DFT results

At the DFT-PBE level, rhombohedral LaAlO3 (R-3c) shows an average electron effective mass of 0.85 m_e. According to DFT-PBE, Cd2MgSe3 (I-4m2, no. 119) (remark: without LO-TO splitting) has a highest optical phonon frequency at Γ of 280 cm⁻¹. According to GFN1-xTB (tight binding), platinum (Pt) (Fm-3m, no. 225) ((001) plane strained biaxially by -0.8%) has an E(ε) − E(0) of 0.349 meV per atom and a half-trace of the in-plane stress tensor (compression negative) of -0.494 GPa. According to DFT-PBEsol, In5N8Sc3 (P-42m, no. 111) has a cell volume per atom of 15 Å^3/atom. At the DFT-PBEsol level, L12 Pt3Ti ((110) plane strained biaxially by -0.5%) (remark: doubtful: the k-mesh, or the interpolation on it, may be too coarse) shows a DOS near EF (about ±0.2 eV) of 0.368 states/eV per atom. At the DFT (LDA) level, a sheet of HfSeTe shows a lowest q = 0 optical phonon frequency ν_opt (minus sign if imaginary) of 94.21 cm⁻¹. At the vdW-DF-cx level, Rh2Sb (Fm-3m, no. 225) shows a compression modulus of 163 GPa. Experiment gives unstrained CoAl (Pm-3m) a band gap of 0 eV (metallic, no gap). According to DFT-PBEsol, cobalt aluminide (CoAl) (P2_13, no. 198) (uniaxial strain ∥ [001]: +1%, transverse dimensions constant) has a calculated energy band gap of 0.0 eV. At the GFN1-xTB (tight binding) level, Al3P2As (Imm2) shows a cell volume per atom of 21 Å^3/atom. At the DFT-PBE level, AlGa7N8 (Cm, no. 8) (-1.5% uniaxial deformation along [010]) shows a cell volume per atom of 12 Å^3/atom. At the HSE06@PBE level, Sn5S3Se7 (P3m1) (-1.5% biaxial strain in the (0001) plane) shows a calculated minimum direct band gap of 1.614 eV. At the PBE+D3(BJ) level, Nb3SnS6Se2 (Pm) shows a cell volume per atom of 20 Å^3/atom. Measurements on LiBr (cubic, Fm-3m) find a density of 3.46 g/cm³ (298 K). According to DFT-PBEsol, wurtzite lithium bromide has a unit-cell edge length a of 4.136 Å, a lattice parameter c of 6.614 Å, a volumetric mass density of 2.944 g cm⁻³ and a mean NN distance of 2.514 Å. According to LDA+SOC, WC-type niobium nitride (P-6m2, no. 187) ((0001) plane strained biaxially by +1%) has a DOS near EF (about ±0.2 eV) of 0.131 states/eV per atom. According to DFT-r2SCAN, HfZrN2 (C2/m) has a cell volume per atom of 12 Å^3/atom. According to DFT (LDA), VH2 (Fm-3m) (on the lattice of TiH2) has a lowest q = 0 optical phonon frequency ν_opt (minus sign if imaginary) of 996.0 cm⁻¹. At the DFT-PBE level, a sheet of Zn3GeSSe2Te shows a mean NN distance of 2.406 Å, a thickness d from the bottommost to the topmost atom of 3.595 Å, a unit-cell edge length a of 3.943 Å, a length of lattice vector b of 10.47 Å and a mean distance between the zinc site and the 5 closest atoms of 2.802 Å. In the lab, PtBi2 (Pa-3) shows a band gap of 0 eV (a metal, no gap). At the rSCAN level, insizwaite (platinum dibismuthide) shows a calculated energy band gap of 0.0 eV. According to PW91, Ag2GaInS4 (Ama2, no. 40) has a formation energy of -0.4 eV per atom. At the SCAN level, PdNiSi2 (Pmn21) (on the lattice of PdNiGe2) shows a DOS near EF (about ±0.2 eV) of 0.298 states/eV per atom. According to DFT-PBEsol, FeAsCl (Pmn21) (at 7.5 GPa) (remark: without LO-TO splitting) has a highest optical phonon frequency at Γ of 401 cm⁻¹. According to GFN1-xTB (tight binding), MoS4Ti (P-6m2, no. 187) (remark: doubtful: it relaxed to a cell whose proportions differ from the given one's by over 8%; without LO-TO splitting) has a highest optical phonon frequency at Γ of 396 cm⁻¹. In the lab, AuCrS2 (R3m) shows a volume of 18.78 Å³/atom (diffraction). According to PW91, AuCrS2 (R3m) has a cell volume per atom of 18 Å^3/atom. At the DFT-r2SCAN level, AgAu2Cu2In (I4mm, no. 107) shows a volumetric mass density of 11.86 g cm⁻³, a mean NN distance of 2.680 Å, a unit-cell edge length a of 3.967 Å, a lattice parameter c of 13.23 Å and a mean distance between the silver site and the 9 closest atoms of 2.821 Å. According to r²SCAN+rVV10, MoS6W2 (P3m1, no. 156) has a calculated minimum direct band gap of 1.595 eV. At the GW (G0W0 from PBE) level, AsB6N5 (R32, no. 155) shows a calculated minimum direct band gap of 2.646 eV. At the DFT-PBEsol level, BaO12Sb4Sr (P2/m, no. 10) (uniaxial strain ∥ [100]: +2.25%, transverse dimensions constant) shows a calculated energy band gap of 2.7 eV. According to DFT-r2SCAN, SSe7Si4 (C2, no. 5) has a cell volume per atom of 26 Å^3/atom. At the DFT-PBEsol level, Cr2Au (I4/mmm) (remark: doubtful) shows a volumetric mass density of 12.51 g cm⁻³, a mean NN distance of 2.470 Å, a unit-cell edge length a of 2.974 Å, a lattice parameter c of 9.032 Å and a mean distance between the gold site and the 14 closest atoms of 2.808 Å. According to PBEsol0, GaN3Sc2 (P-3m1, no. 164) ((0001) plane strained biaxially by -1.2%) has a calculated minimum direct band gap of 3.747 eV. At the DFT-PBE level, YHg (Pm-3m) (on the lattice of CaHg) shows a DOS near EF (about ±0.2 eV) of 1.054 states/eV per atom, a ⟨vF⟩ of 3.618 10⁵ m/s, a Hill-averaged shear modulus GH of 23.78 GPa, a Young's modulus (Voigt–Reuss–Hill average) of 61.46 GPa, an elastic constant C11 of 73.51 GPa and an elastic constant C12 of 37.29 GPa. According to CHGNet 0.3.0 (machine-learned potential), As4Mo5 (I4/m, no. 87) has a cell volume per atom of 18 Å^3/atom.